Calculations on B2 ScRu in Pm3̄m with revPBE yield a mean atomic volume of 16.9 Å^3/atom. Measurements on ScRu (Pm-3m) find a volume of 16.43 Å³/atom (diffraction).
With HSEsol, we obtain for GdAgGe in P-62m a mean atomic volume of 20.5 Å^3/atom. When it is measured, the volume is 20.92 Å³/atom (diffraction).
Calculations on Ba₂InSbSe₅ in Cmc2₁ with PBEsol yield a mean atomic volume of 29.1 Å^3/atom. As measured, it has a volume of 29.56 Å³/atom (153 K, diffraction).
Calculations on AuIn₂ intermetallic in Fm3̄m with LAK yield a mean atomic volume of 25.5 Å^3/atom. In experiments on it, the volume is 22.91 Å³/atom (diffraction).
Calculations on green phase Er211 with B3LYP (remark: in its own antiferromagnetic order; 4f moments left out) yield a net magnetization of 0.00 μB/atom.
With rev-vdW-DF2, we obtain for Heusler Ru₂HfSn an a-axis length of 6.407 Å.
Calculations on hcp ruthenium with SCAN yield a C33 of 726 GPa, a C44 of 209 GPa and a C66 of 213 GPa. In experiments on Ru (P63/mmc), the C33 is 640.5 GPa, the C44 is 189.2 GPa (hexagonal, single crystal, 293 K, ultrasonic) and the C66 is 187.5 GPa (hcp, 300 K).
Calculations on AgPd(IO3)3 in P-1 with HSE06 (remark: it relaxed far from the starting structure) yield a calculated energy band gap of 3.50 eV.